DFT results

Compound	Space group	System	Theory	Remark	Result	experiment
Na	P63/mmc	(0001) surface, 6.2 Å film	RPBE	-	density of states within about 0.2 eV of the Fermi level 0.482 states/eV per atom	-
(11-20)-oriented wurtzite Si0.5Ge0.5 surface	-	9.9 Å film, hydrogen-capped	HSE06@PBE	-	ionization energy 4.97 eV	-
ordered Sc0.8In0.2N	C2/m	neutral N vacancy (next to 1 In and 5 Sc), 30-atom cell	AM05	-	calculated widest gap near the Fermi level 0.380 eV; calculated gap between filled and empty levels 0.000 eV	-
BaCaF4	R-3m	(11-20) surface, 6.2 Å film	PW91	doubtful: it includes the strain energy of another functional's geometry	surface energy 0.38 J/m2	-
Sr8H8Br7Cl	P4mm	far pair	DFT-PBE	-	calculated widest gap near the Fermi level 3.880 eV; calculated gap between filled and empty levels 3.880 eV	-
TaNbO5	P2/m	-	DFT-PBE	-	lattice constant a 5.756 Å; lattice constant b 3.601 Å; lattice constant c 12.06 Å; β of the conventional cell 90.03 °	-
GdCo5	P6/mmm	-	PET-OMat-S (machine-learned potential)	-	volume 13.9 Å³/atom	volume = 14.12 Å³/atom (diffraction)
GeSi4C	P3m1	-	DFT (LDA)	doubtful: it includes the strain energy of another functional's geometry	formation energy 0.32 eV/atom	-